Computed values

orthorhombic perovskite magnesium metagermanate; SG4; elastic Debye temperature 748.1 K
ZrAgSi2 [P4/nmm]; DFT (PBEsol); energy of formation -0.46 eV/atom
Fe₂Co₃Pt [P-3m1], +1.2% uniaxial strain along [0001]; EAM (force field); energy relative to the unstrained cell 1.550 meV/atom; uniaxial stress, positive in tension 3.555 GPa
Hf₂PtGe [P2₁/m]; SevenNet-0 (machine-learned potential); lowest optical phonon at the zone centre (negative if imaginary) 46.95 cm⁻¹
In₃Ga₄Sb₃As₄ [R3m], -3% biaxial strain in the (10-10) plane; vdW-DF-C09; calculated band gap 0.00 eV
Ca₂Ag₂STeF₂ [P4mm]; HSE06 hybrid DFT; calculated band gap 1.58 eV
Sc₃Fe₂Mn₆Ni [R-3m]; PET-OMat-S (machine-learned potential); lowest optical phonon at the zone centre (negative if imaginary) 112.3 cm⁻¹
AlGa₃Ge₄O₁₄ [P1]; HSE06 hybrid DFT; calculated smallest direct gap 4.897 eV
BaPbSc₄O₈ [Pm]; r2SCAN meta-GGA; density 4.221 g/cm³; mean distance to the nearest neighbour 2.047 Å; lattice constant a 5.687 Å; lattice constant b 9.042 Å; lattice constant c 5.720 Å; β of the conventional cell 119.2 °
Y₆WO₁₂ [R-3]; r2SCAN meta-GGA; density 5.875 g/cm³; mean distance to the nearest neighbour 2.096 Å; lattice constant a 9.769 Å; lattice constant c 9.328 Å; mean distance from the Y site to its 6 nearest neighbours 2.293 Å; vs observed: a = 9.751, c = 9.309 Å (diffraction); Y6WO12 (Fm-3m): density = 6000 kg/m³
FeAu₂In [Pmmm], +3% uniaxial strain along [100], other dimensions held; DFT (PBEsol); calculated band gap 0.00 eV
Li₈Cu [I4/mmm], -2% biaxial strain in the (100) plane; r2SCAN meta-GGA; density of states within about 0.2 eV of the Fermi level 0.406 states/eV per atom
YSc₂AlC [P4/mmm]; MACE-MPA-0 (machine-learned potential); lowest optical phonon at the zone centre (negative if imaginary) 129.3 cm⁻¹
Y2Sc2O [P4/mmm]; LAK; density of states within about 0.2 eV of the Fermi level 0.982 states/eV per atom
Nb₆MoRu [Cmmm]; MS-PBEl (remark: doubtful: it includes the strain energy of another functional's geometry); energy relative to the I4/mmm order 1.133 meV/atom
TaIrSi [Pnma]; HSE06 hybrid DFT; volume 14.6 Å³/atom; vs observed: volume = 14.64 Å³/atom (diffraction)
TiNb₂Ga₃ [Cmmm]; MACE-MPA-0 (machine-learned potential); shear modulus (Hill average) 60.15 GPa; Young's modulus (Hill average) 159.5 GPa; Poisson's ratio (Hill average) 0.326; longitudinal speed of sound in a polycrystal 5.557 km/s; transverse speed of sound in a polycrystal 2.824 km/s; elastic Debye temperature 372.0 K
PdCu₈ [I4/mmm], +2.4% uniaxial strain along [001], other dimensions held; PET-OMAD-S (machine-learned potential); energy relative to the unstrained cell 3.824 meV/atom; uniaxial stress, positive in tension 4.274 GPa
TiPtNi₂Si₄ [Pm]; MACE-MPA-0 (machine-learned potential) (remark: doubtful: it relaxed to a cell whose proportions differ from the given one's by over 8%); energy of formation -0.50 eV/atom
ZrSnTeS₃, free-standing 2D crystal; r2SCAN meta-GGA; lattice constant a 3.700 Å; lattice constant b 6.667 Å; mean distance to the nearest neighbour 2.590 Å; height between the outermost atoms 3.378 Å
trinickel phosphide [P6₃22]; PBEsol+DMFT; calculated band gap 0.00 eV; vs observed: Ni3P (I-4): band gap = 0 eV (a metal, no gap)
GaBN₂ [P3m1], -2% biaxial strain in the (0001) plane; DFT (PBEsol); calculated band gap 3.10 eV
AgCu₂In₅ [Cm], -0.8% biaxial strain in the (001) plane; r2SCAN meta-GGA (remark: doubtful: the k-mesh, or the interpolation on it, may be too coarse); density of states within about 0.2 eV of the Fermi level 0.315 states/eV per atom
C₁₆H₂₂O₈ [P-1]; rVV10 (remark: doubtful); lattice constant a 6.521 Å; vs observed: a = 7.752, b = 9.354, c = 6.814 Å (293 K, X-ray diffraction, on the paper's own axes)
Ca₃In₃Sn₂VO₁₄ [P321]; r2SCAN meta-GGA (remark: doubtful: two programs disagree under PBEsol); median energy of the optical transitions 6.819 eV
gamma′-trinickel aluminide, -1.6% uniaxial strain along [111]; vdW-DF2; net moment 0.17 μB/atom; vs observed: unstrained Ni3Al (L12, Pm-3m): saturation moment per atom = 0.0575 μB
La₉Rh₂Sn₃ [P-3m1]; r2SCAN meta-GGA; energy of formation -0.63 eV/atom
C2H7N3S2 [P-1], at 1 GPa; rVV10; volume 9.4 Å³/atom
matlockite-type PbFBr; WC; calculated band gap 2.38 eV
Ni₅Cu₃ [R-3m]; DFT-LDA (remark: doubtful); net moment 0.19 μB/atom
Y₂Ni₆AlTl₃ [C2/m], +3% biaxial strain in the (100) plane; r2SCAN meta-GGA; longest distance from Tl to its first shell of neighbours 2.957 Å; strain normal to the (100) plane -3.641 %
Ta3NbAl12 [Im-3m]; DFT (PBEsol); volume 15.7 Å³/atom